First-principles data

formula & space group & system & experiment & functional & remark & result \\
\hline
molybdenum triboride & #166 & - & - & SCAN+rVV10 & - & density of states within about 0.2 eV of the Fermi level 0.103 states/eV per atom \\
Pt3Al & Pm-3m & - & Pt3Al (P4/mbm): formation enthalpy = -280 kJ/mol (quoted from the de Boer 1988 and Pretorius 1991 compilations) & PBEsol & - & energy of formation -0.71 eV per atom \\
Cd3Zn3S2Te4 & Cm & +1.5% biaxial strain in the (001) plane & - & r²SCAN & - & calculated smallest direct gap 0.613 eV \\
BaSrCrTaO$_6$ & #216 & - & - & PBEsol & not the ground state & mean electron mass 0.54 electron masses \\